TaIrCu2Ni2 (space group Imm2) / DFT (LDA) (remark: doubtful: it includes the strain energy of another functional's geometry) / heat of formation: -0.2 eV atom⁻¹
PdNi2Sn4 (space group C2/m, monoclinic), (110) facet, 7.8 Å film / DFT-PBEsol / γ_surf: 1.2 J m⁻²
MoPt2 (space group Immm), (001) surface, 8.3 Å film / DFT (LDA) / work function Φ: 5.4 eV
Zr2TiN (space group P63/mmc), (10-10) surface, 11.0 Å film / DFT (LDA) (remark: doubtful: it includes the strain energy of another functional's geometry) / γ_surf: 2.2 J m⁻²
SrPdAl3 (space group I4mm, tetragonal), (100) facet, 8.7 Å film / optB86b-vdW (remark: doubtful) / average DOS within approximately ±0.2 eV of the Fermi level: 0.495 states/eV per atom
URhSn (space group P-62m) / DFT-HSE06 / average DOS within approximately ±0.4 eV of the Fermi level: 0.282 states/eV per atom / spin polarisation in the vicinity of the Fermi level: 30.91 % / max. atomic spin moment ms: 1.991 μB [measured: ordered moment = 2.1 μB (for U, by neutron scattering)]
MgSc3Au2 (space group Pmc2_1, orthorhombic), Sn_Mg, 1 in 4 / DFT-PBEsol / average DOS within approximately ±0.4 eV of the Fermi level: 0.710 states/eV per atom
Zr2TiMoC4 (space group R3m, rhombohedral), P_C (next to 3 Mo and 3 Zr), 1 in 16 / DFT-PBEsol (remark: doubtful: the cell, or its vacuum, may be too small for this result) / substitution energy E_sub: -0.4 eV
ScTiIr (space group P31m, trigonal) / DFT-r2SCAN / a-axis length: 6.554 Å / lattice constant c: 4.376 Å
MgY3Pd4 (space group P4/mmm, tetragonal), neutral Pd_Mg, 32-atom cell / DFT-r2SCAN / average DOS within approximately ±0.4 eV of the Fermi level: 0.485 states/eV per atom
ordered MgS0.25Te0.75 (space group Pmn2_1, orthorhombic), As_S, 1 in 4 / DFT (LDA) / calculated largest energy gap near the Fermi level: 1.787 eV / calculated highest occupied to lowest unoccupied eigenvalue gap: 0.124 eV
Hf3Ta2Ga3 (space group P-31m) / HISS / average DOS within approximately ±0.4 eV of the Fermi level: 0.329 states/eV per atom
TaCoSi (space group Pnma, orthorhombic), neutral Co_Si, 24-atom cell / DFT-r2SCAN / average DOS within approximately ±0.4 eV of the Fermi level: 0.540 states/eV per atom
WPt8 (space group I4/mmm, tetragonal), (001) facet, 7.8 Å film / r2SCAN+SOC / work function Φ: 5.4 eV
SnZn2Sb2 (space group I4cm, tetragonal), (100) facet, 8.3 Å film / DFT-HSE06 / average DOS within approximately ±0.2 eV of the Fermi level: 0.182 states/eV per atom
SrCa8Pd6 (space group R-3, rhombohedral), (11-20) facet, 8.6 Å film / DFT-HSE06 / work function Φ: 2.9 eV
BeZnTe2 (space group P3m1, trigonal), (11-20) facet, 4.1 Å film / HSE12s / calculated bandgap energy: 3.7 eV
TaMoB (space group Cmcm), (001) surface, 4.7 Å film / SevenNet-0 (machine-learned potential) / γ_surf: 3.0 J m⁻²
VW2Si6 (space group I4/mmm, tetragonal) / DFT-PBEsol / heat of formation: -0.5 eV atom⁻¹
Sc3SnO (space group P4/mbm, tetragonal), (100) facet, 12.3 Å film / BEEF-vdW / work function Φ: 3.0 eV
LaZrPd2Sb2, (11-20) film, about 9 Å thick (on the ordered crystal's own axes), with Ce for the outermost La / DFT-PBEsol / average DOS within approximately ±0.2 eV of the Fermi level: 1.340 states/eV per atom / spin polarisation in the vicinity of the Fermi level: 48.09 % / max. atomic spin moment ms: 0.993 μB
HfNi2Si2 (space group I4/mmm, tetragonal), Sb_Ni, 1 in 10 / r2SCAN+rVV10 / average DOS within approximately ±0.4 eV of the Fermi level: 0.365 states/eV per atom
Y4SeS2 (space group R-3m, rhombohedral) / r2SCAN+SOC / average DOS within approximately ±0.4 eV of the Fermi level: 0.534 states/eV per atom
CdHg2Zn2Te5 (space group R3m, rhombohedral) / DFT-PBEsol (remark: without LO-TO splitting) / highest-frequency Γ mode without LO–TO splitting: 185 cm-1